Simulation summary

Ba3MgAg2 in P4/mmm, #123 by DFT-r2SCAN → atomic volume 37 Å3/atom
TaAl2 in Cmmm, #65 by LAK → atomic volume 16 Å3/atom
Mg3CdO4 in Pmmm, -0.75% uniaxial strain along [100] by DFT-r2SCAN → atomic volume 10 Å3/atom
LaPdSb in F-43m by vdW-DF-cx+U → atomic volume 26 Å3/atom
TiS3 in Cmcm, #63, +1.5% biaxial strain in the (010) plane by rVV10 → atomic volume 20 Å3/atom [expt.: unstrained TiS3 (P21/m): volume = 18.12 Å³/atom (293 K, diffraction)]
ordered Mg0.5Zn0.5Se in R3m, #160, -3.6% biaxial strain in the (0001) plane by SevenNet-l3i5 (machine-learned potential) → atomic volume 24 Å3/atom
Ba2CaB2S6 in C2/m, #12 by DFT-r2SCAN → atomic volume 24 Å3/atom
HfCdGa2 in P4/mmm, #123 by PET-OMat-S (machine-learned potential) → atomic volume 18 Å3/atom
NaAg3TiS4 in P-43m, #215 by DFT (LDA) → atomic volume 22 Å3/atom
Mg3ZnO4 in P-6m2, at 1.5 GPa by DFT-r2SCAN → atomic volume 11 Å3/atom
MgCd2AsClI2 in Pm by DFT-r2SCAN → atomic volume 35 Å3/atom
Pt2InF8 in C2/m, #12 by r²SCAN+rVV10 (remark: doubtful: two programs disagree under rVV10) → atomic volume 14 Å3/atom
MgS in F-43m by DFT-r2SCAN → atomic volume 23 Å3/atom [expt.: MgS (Fm-3m): volume = 17.61 Å³/atom (diffraction)]
ordered SrSe0.25Te0.75 in Cmmm, #65 by GAM → atomic volume 38 Å3/atom
Pb2Ge3SeTe4 in Imm2, #44 by PET-OMat-S (machine-learned potential) → atomic volume 31 Å3/atom
Ag3AsSe4 in P-43m, #215, -2.4% biaxial strain in the (111) plane by DFT-r2SCAN → atomic volume 26 Å3/atom